Ti$_2$LaKO$_6$ in P4/mmm, +1% biaxial strain in the (001) plane | PET-OMAD-S (machine-learned potential) | strain energy E$_s$: -0.238 meV/atom | average of the two in-plane principal stresses (tension taken as positive): 3.262 GPa
CSiO4 in F-43m | LAK | mean atomic volume: 13.2 Å^3/atom
SiO$_2$ in Cc, +1% uniaxial strain along [010] | PBE | a-axis lattice constant: 5.106 Å | b: 8.887 Å | lattice constant c: 8.446 Å | mass density: 2.083 g cm⁻³ | mean nearest-neighbor separation: 1.622 Å | shortest O–neighbor distance in the first coordination shell: 1.618 Å; vs experimental value: SiO2 (Cc): a = 18.54, b = 4.99, c = 23.83 Å (X-ray diffraction, on the paper's own axes); unstrained SiO2 (tridymite (monoclinic), Cc): density 2.27 g/cm³
Ge3SSeTe in #156 | r2SCAN | bulk modulus B$_0$: 34 GPa
NiTi$_2$HfSi$_4$ in Pm | PBE (remark: doubtful: it includes the strain energy of another functional's geometry) | heat of formation: -0.54 eV per atom
MnPr$_2$BaO$_5$ in P4/mbm | PBE+U | a-axis lattice constant: 6.869 Å | lattice constant c: 5.830 Å
InB$_7$N$_8$ in Imm2 | rev-vdW-DF2 | mean density of states in a window of roughly ±0.4 eV centred on E$_F$: 0.047 states/eV per atom
elpasolite LaLiCs$_2$I$_6$ | PBE | bulk modulus B$_0$: 12 GPa
chalcopyrite BeSiN$_2$, +1.2% uniaxial strain along [001] | PBE | strain energy E$_s$: 1.152 meV/atom | uniaxial stress σ (positive in tension): 3.759 GPa
ordered Ta$_{0.4}$Nb$_{0.6}$N in P$\bar{6}$m2, -2.25% biaxial strain in the (0001) plane | PBE | lattice strain perpendicular to the (0001) planes: 0.841 %
Mo2S3Se in P-6m2 | MACE-MPA-0+D3(BJ) (machine-learned potential) | relative energy vs. P3m1 ordering: -1.050 meV/atom
LiMg$_7$ in P$\bar{6}$m2 | PBEsol | heat of formation: -0.02 eV per atom